DFT results

Crystal; Space group; System; experimental value; Functional; Result
Ag5In3; Cmmm; -; -; GAM; density of states within about 0.4 eV of the Fermi energy 0.319 states/eV per atom
Sr2Pt4CuAl3; P-4m2; In at the Al position (InAl) (4-fold site), 1 out of 12; -; LDA; density of states within about 0.4 eV of the Fermi energy 0.441 states/eV per atom
AlB2-type TiB2; P6/mmm; Br substituting for B, 1 in 16; -; GGA-PBEsol; density of states within about 0.4 eV of the Fermi energy 0.352 states/eV per atom
Mn2Fe2PtNi11; P2/m; -; -; r²SCAN; "density of states within about 0.4 eV of the Fermi energy 0.505 states/eV per atom; spin polarization near EF -40.95 %; largest on-site spin moment 3.667 Bohr magnetons"
Y2Ir4GeSi3; P-4m2; neutral interstitial B (B_i), 30-atom supercell; -; OFR2; density of states within about 0.4 eV of the Fermi energy 0.392 states/eV per atom
Ba2IrZn6; P-3m1; -; -; LDA+SOC; density of states within about 0.4 eV of the Fermi energy 0.527 states/eV per atom
MnNi5P; P4/mmm; -; -; BEEF-vdW; "density of states within about 0.4 eV of the Fermi energy 0.604 states/eV per atom; spin polarization near EF 29.00 %; largest on-site spin moment 3.464 Bohr magnetons"
ZrMo3S5Te3; P3m1; neutral S interstitial, 36-atom cell; -; r²SCAN; "density of states within about 0.4 eV of the Fermi energy 0.212 states/eV per atom; spin polarization near EF 8.37 %; largest on-site spin moment 0.297 Bohr magnetons"
MgYAu4Zn2; R-3m; Sc at the Y position (ScY), 1 out of 4; -; r²SCAN; density of states within about 0.4 eV of the Fermi energy 0.354 states/eV per atom
FePt3; P4/mmm; -; FePt3 (Pm-3m): ordered moment 3.3 μB (for Fe, in the phase with alternating ferromagnetic (110) sheets, on a bulk sample); r2SCAN+rVV10; "density of states within about 0.4 eV of the Fermi energy 0.698 states/eV per atom; largest on-site spin moment 3.614 Bohr magnetons"
Mn2FeGa; Fm-3m; neutral missing Ga atom (VGa), 32-atom supercell; -; r²SCAN; "density of states within about 0.4 eV of the Fermi energy 0.864 states/eV per atom; spin polarization near EF -17.06 %; net spin magnetisation per cell 67.3 Bohr magnetons; largest on-site spin moment 3.447 Bohr magnetons"
LaYAl2; P4/mmm; Ge substituting for Al, 1 in 16; -; EV93; density of states within about 0.4 eV of the Fermi energy 0.512 states/eV per atom